Zr8C5N3 (space group R-3m)
functional: r²SCAN
bulk modulus: 244 GPa

double perovskite RuDySr2O6
functional: r²SCAN
bulk modulus: 152 GPa

Sn2Sc6B (space group Fm-3m, #225)
functional: r²SCAN
bulk modulus: 74 GPa

Sr2PdGa3 (space group Pmm2)
functional: r²SCAN
bulk modulus: 50 GPa

SrLaAl (space group Cmcm)
functional: r²SCAN
bulk modulus: 23 GPa

CrAgF4 (space group P2_1/c, #14)
functional: r²SCAN+U
bulk modulus: 61 GPa

In9Ni2Sr (space group P6/mmm, #191)
functional: r²SCAN
bulk modulus: 58 GPa

AlTi2C (space group R3m, #160)
functional: r²SCAN
bulk modulus: 145 GPa
experiment: AlTi2C (P63/mmc): bulk modulus 144 GPa (polycrystal, ultrasonic speeds of sound)

Sn4In3Mg2 (space group C2/m, #12)
functional: r²SCAN
bulk modulus: 32 GPa

Ni8Y3La (space group R3m, #160)
functional: r²SCAN
bulk modulus: 124 GPa

Sr2ZnBiSb (space group Cmc21)
functional: r²SCAN+rVV10
bulk modulus: 37 GPa

GeNb3O6 (space group P63/mcm)
functional: r²SCAN
bulk modulus: 127 GPa

ordered Hf1.5Zr0.5N (space group P-3m1, #164)
functional: r²SCAN
bulk modulus: 179 GPa

ZnAu2Sc (space group Fm-3m, #225)
functional: r²SCAN
bulk modulus: 122 GPa

Fe2Co (space group Cmmm)
functional: r²SCAN
bulk modulus: 197 GPa

In3Au2MgCa2 (space group Cm, #8)
functional: r²SCAN
bulk modulus: 61 GPa